Computed values

With rev-vdW-DF2, we obtain for hexagonal MnSTe (P6̄m2) an average DOS within approximately ±0.2 eV of the Fermi level of 0.642 states/eV per atom, a spin polarization P close to the Fermi level of 58.94 % and a max. atomic spin moment ms of 1.724 μB.

With GGA-PBE, we obtain for chalcopyrite CGSe (I4̄2d) (pressure: 6 GPa) a volume per atom of 21.6 Å³ per atom. In the lab, CuGaSe2 (I-42d) at ambient pressure shows a volume of 21.76 Å³/atom (293 K, diffraction).

With r²SCAN, we obtain for tetragonal ZrNbN₂ (P4/mmm) (under biaxial strain of -3% in the (001) plane) an average DOS within approximately ±0.2 eV of the Fermi level of 0.367 states/eV per atom and a mean Fermi speed of 9.440 10⁵ m/s.

With MS2, we obtain for a two-dimensional (2D) nanosheet of germanous oxide an ionisation energy of 5.87 eV.

Calculations on Ca5Ga2As6 (Pbam) (+2.4% biaxial strain in the (100) plane) with PBE0 yield a calculated min. direct gap of 1.458 eV.

With optB88-vdW, we obtain for 1T-platinum ditelluride an elastic stiffness coefficient c33 of 39.17 GPa and an elastic stiffness coefficient c44 of 22.00 GPa.

With GGA-PBE, we obtain for orthorhombic TiCoNi₂Si₈ (Cmmm) a calculated energy gap of 0.00 eV.

With GGA-PBE, we obtain for trigonal CdZnTe₂ (P3m1) (+1.6% [11̄00] uniaxial strain, lateral dimensions fixed) an electron effective mass m* of 0.08 m0.

With GGA-PBE, we obtain for monoclinic PtNi₃ (P2/m) (pressure: 4 GPa) a distance from Ni to its farthest first-shell neighbor of 3.085 Å and a relative volume variation of -1.935 %.

With MACE-MPA-0 (machine-learned potential), we obtain for tetragonal Hg₅Se₄Te (I4̄m2) (-2% [001] uniaxial strain) (remark: without LO-TO splitting) an ω_max(Γ) of 152 1/cm.

Calculations on tetragonal HfCoPtSi₂ (I4̄m2) with TPSS yield a calculated energy gap of 0.00 eV.

Calculations on orthorhombic BiSbSeTe₂ (Imm2) (+1.5% [100] uniaxial strain) with GGA-PBE yield a volume per atom of 31.4 Å³ per atom.

Calculations on monoclinic TiWNi₄ (C2/m) (under biaxial strain of +1% in the (010) plane) with GGA-PBE yield a distance from W to its farthest first-shell neighbor of 2.718 Å and a lattice strain Δd/d0 of the (010) planes of -1.127 %.

Calculations on indium mononitride (+2.25% shear, axes [112̄0] and [0001]) with r²SCAN+D3(BJ) yield a lowest zone-center optical phonon frequency (negative if imaginary) of 86.33 1/cm.

With GGA-PBEsol, we obtain for spinel sodium wolframate a lattice parameter along the a axis of 9.122 Å, a mass density of 5.141 g/cm^3 and an average nearest-neighbor distance of 1.965 Å. Experiment gives Na2WO4 (Fd-3m) a = 9.122 Å (cubic spinel, ceramic, 300 K, powder XRD).

With MACE-MPA-0 (machine-learned potential), we obtain for rutile iron difluoride (under biaxial strain of +2% in the (001) plane) a volume per atom of 13.2 Å³ per atom. When unstrained FeF2 (P42/mnm) is measured, the volume is 12.17 Å³/atom (diffraction).